How well do first-principles methods describe Th8Al4H11 (P-42m)?

Volume: measured: 16.30 Å³/atom (diffraction) | calculated: DFT (r2SCAN) 16.34 Å³/atom